Computed values

We ran AM05 on LuFe2O4 [R-3m] and found that its μ_spin(Fe) is 3.29 μB. We ran r²SCANh on Ag2WO4 [Pnn2] and found that its V/N is 13.7 Å3/atom. When pyrite-type rhodium diselenide [Pa-3] is calculated with r²SCAN+rVV10, the magnetic moment per atom is 0.00 Bohr magnetons per atom. Experiment gives Ba2GaSe4 (P21/c) a band gap of 1.63 eV (UV/vis/NIR diffuse reflectance). We ran LC-ωPBE on Ba2GaSe4 [P21/c] (based on the r²SCAN-rVV10 crystal structure) and found that its calculated Eg is 6.71 eV.